First-principles data

Formula	Symmetry	Case	measured	Method	Remark	Result
CsH2Rb	P4/mmm	(110) in-plane biaxial strain of -2.4%	-	PBEsol+D3(BJ)	-	computed E_g (direct) 2.595 eV
TaTiV2Pd12	I4/mmm	-	-	PBEsol	-	ρ 11.53 g cm⁻³; ⟨d_NN⟩ 2.729 angstrom; a 5.472 angstrom; c 15.47 angstrom; avg. NN distance at the Ta site (12 neighbors) 2.734 angstrom
BeSb2Si	Amm2	-	-	PET-OMat-S (machine-learned potential)	-	formation enthalpy 0.1 eV/atom
RuAl2	Fddd	-	band gap = 0.3 eV (polycrystal, 95% dense, Arrhenius fit of resistivity above 500 K)	PBEsol+DMFT	-	computed band-gap energy 0.0 eV
Co2Ga2Se5	P-3m1	under 1.5 GPa pressure	-	HSE06	-	net magnetization 0.2 Bohr magnetons per atom
CRuY2Zn	P4/mmm	(100) plane strained biaxially by +2%, remaining dimensions unchanged	-	r²SCAN	-	computed band-gap energy 0.0 eV
AgCu4Sn	C2	-	-	HSE06	without LO-TO splitting	maximum zone-center phonon frequency (no LO-TO splitting) 200 cm^-1
BaGa5Sc4	P4/mmm	-	-	AM05	doubtful: it includes the strain energy of another functional's geometry	formation enthalpy -0.6 eV/atom
SiSb4Se7	P-3m1	-	-	HSE06	doubtful: it includes the strain energy of another functional's geometry	formation enthalpy -0.2 eV/atom
CuAu-type CuInS2	-	uniaxial strain ε = +1% along [110]	unstrained CuInS2 (chalcopyrite, I-42d): refractive index = 2.6	r2SCAN0	-	reflectance at 589 nm 23.42 %; n at 589 nm 2.875; extinction coefficient at 589 nm 0.048; n at 193 nm 2.963; extinction coefficient at 193 nm 1.328
CuN2Ni7	P4/mmm	-	-	PBEsol	-	net magnetization 0.2 Bohr magnetons per atom
AsIn2PS6	Pmmm	-	-	PET-OMAD-S (machine-learned potential)	-	formation enthalpy -0.1 eV/atom
C14H18Br2At2N2	P-1	uniaxial strain ε = -0.75% along [100]	-	PET-MAD-S 1.6 (machine-learned potential)	-	strain energy -0.002 meV atom⁻¹; uniaxial normal stress (compression negative) -0.028 GPa
Co3FeTi12	C2/m	-	-	vdW-DF	-	density of states within about 0.4 eV of the Fermi energy 1.241 states/eV per atom
NbV5	Cmmm	(001) plane strained biaxially by -1.5%, remaining dimensions unchanged	-	PBEsol	-	density of states within about 0.2 eV of the Fermi energy 1.625 states/eV per atom; strain energy 8.373 meV atom⁻¹; direction-averaged in-plane stress σ_ip (positive for tension) -6.829 GPa
As3Ba2Pd2Pt2	I-4m2	-	-	PBEsol	-	bulk modulus B_0 100 GPa
In2Lu6N	Fm-3m	-	-	r²SCAN	-	Poisson's ratio (Voigt–Reuss–Hill average) 0.250; aggregate compressional wave velocity V_P 3.519 km s⁻¹; isotropic aggregate V_S 2.032 km s⁻¹; elastic-constant Debye temperature T_D 235.3 K
Fe3Pd5Pt2	P4/mmm	-	-	optPBE-vdW	-	density of states within about 0.2 eV of the Fermi energy 0.903 states/eV per atom; spin polarisation of the electronic states near the Fermi level -41.06 %; maximum local spin moment 3.049 Bohr magnetons
Rh3Ta	I4/mmm	-	-	vdW-DF-cx	doubtful: it includes the strain energy of another functional's geometry	formation enthalpy -0.6 eV/atom
CoGeIrV	P4mm	-	-	PBEsol	-	density of states within about 0.2 eV of the Fermi energy 1.356 states/eV per atom; Fermi velocity averaged over the Fermi surface 1.946 10⁵ m/s
Al2Co5Ir	Amm2	-	-	HSE12	-	net magnetization 1.3 Bohr magnetons per atom
IrU	P2_1/c	uniaxial strain ε = +4.5% along [010]	unstrained IrU (P21/c): ordered moment = 0.6 μB (for U)	PBEsol	-	density of states within about 0.4 eV of the Fermi energy 2.475 states/eV per atom; spin polarisation of the electronic states near the Fermi level 45.99 %; maximum local spin moment 1.253 Bohr magnetons; strain energy 7.129 meV atom⁻¹; uniaxial normal stress (compression negative) 2.739 GPa
IrRhNi2Al4	R-3m	-	-	PBEsol	-	formation enthalpy -0.8 eV/atom
CuMgSTe	P4/mmm	under 4.5 GPa pressure	-	r²SCAN	-	V/N 19 Å3/atom